DFT results

MACE-MPA-0 (machine-learned potential) predicts that Ta3C2S in P63/mmc has a volume of 12.7 Å³ per atom. SCAN+rVV10 gives La3InO in P4/mmm a volume of 25.6 Å³ per atom. DFT-r2SCAN predicts that Pb2GeSe2Te in P3m1 has a volume of 29.3 Å³ per atom. DFT-PBEsol gives K2SiP2 in Ibam a volume of 26.6 Å³ per atom. DFT-HSE06 predicts that La2Cu in I4/mcm has a volume of 29.6 Å³ per atom. GFN1-xTB (tight binding) gives GaAl2P2As in P3m1 (at 1 GPa) a volume of 21.6 Å³ per atom. DFT-r2SCAN gives Cs2PbBr2ClI in I4mm a volume of 46.2 Å³ per atom. DFT-r2SCAN predicts that Cs2PtS2 in Immm has a volume of 29.2 Å³ per atom. vdW-DF-cx predicts that NiHf in P21/m has a volume of 15.8 Å³ per atom. DFT (LDA) gives Ta3NbCN3 in Pm a volume of 10.6 Å³ per atom. DFT-HSE06 predicts that TiNi3 in Fmmm has a volume of 11.4 Å³ per atom. Experimentally, TiNi3 (P63/mmc) has a volume of 11.67 Å³/atom (diffraction). DFT-r2SCAN predicts that Sn5C in P3m1 has a volume of 28.7 Å³ per atom.